DFT results

Compound & Space group & Functional & ΔEf [eV per atom] & measured \\
\hline
SbTeSe & C2/m, no. 12 & r²SCAN+rVV10 & -0.2 & - \\
Gd2MgO4 & Pnma, no. 62 & r2SCAN & -3.3 & - \\
Pt7Sb & Fm-3m, no. 225 & r2SCAN & -0.1 & - \\
fluoborite (Mg3(BO3)F3) & - & r2SCAN & -3.4 & - \\
Ir5Ge7 & I4mm, no. 107 & r2SCAN & -0.3 & - \\
Y4BiTe3 & Pm-3m, no. 221 & r²SCAN+rVV10 & -1.5 & - \\
Zr2AlSi2 & Immm & r2SCAN & -0.8 & - \\
Fe-langasite Sr3Fe3TaSi2O14 & - & HSE06 & -2.7 & - \\
PaVO5 & Pbcm, no. 57 & HSE06 & -3.1 & - \\
NaLiTe & Pnma, no. 62 & PBE0 & -1.1 & - \\
CoTeO4 & P21/c & r2SCAN & -1.2 & - \\
MgPdAu4 & C2/m, no. 12 & r2SCAN & -0.3 & - \\
Zn2PI & I-42d & r2SCAN & -0.5 & - \\
LiFeP & P4/nmm & r2SCAN & -0.5 & - \\
Ti2NbO6 & P-31m, no. 162 & r²SCAN+rVV10 & -3.2 & - \\
Sc3Al & P63/mmc, no. 194 & vdW-DF-cx & -0.3 & - \\
Ni4InSb & Cmcm, no. 63 & r2SCAN & -0.1 & - \\
KZrF5 & P-1, no. 2 & PBE0 & -3.7 & - \\
BiInS3 & P21/m & vdW-DF-cx & -0.5 & - \\
CeBN & Cmcm & r2SCAN & -1.3 & - \\
Ga3AlN4 & Pmn21 & r2SCAN & -0.9 & - \\
BaSnS2 & P21/c, no. 14 & r2SCAN & -1.5 & - \\
huntite-type yttrium gallium borate & - & r2SCAN & -2.6 & - \\
Zr8C4N & R-3m, no. 166 & r2SCAN & -1.0 & - \\
SrNb2O4 & Pbcm, no. 57 & r²SCANh & -2.9 & - \\
Cu2CdSnSeS3 & Cm & r²SCAN+rVV10 & -0.5 & - \\
KVO3 & Pbcm & HSE06 & -2.4 & formation enthalpy -1170 kJ/mol (orthorhombic) \\
Ca2ZnAsN & Imma & HSE06 & -0.9 & - \\
Ba3DyRuIrO9 & P63mc & r2SCAN & -2.5 & - \\
ZnB4O7 (zinc tetraborate) & Cmcm, no. 63 & r2SCAN & -2.4 & - \\
LiBa2RuO6 & Fm-3m & r2SCAN & -2.1 & - \\
LaCO & C2/m, no. 12 & HSE06 & -2.0 & formation enthalpy -1339 kJ/mol for La2O2C2 (CO equilibrium pressure over La2O3 + C) \\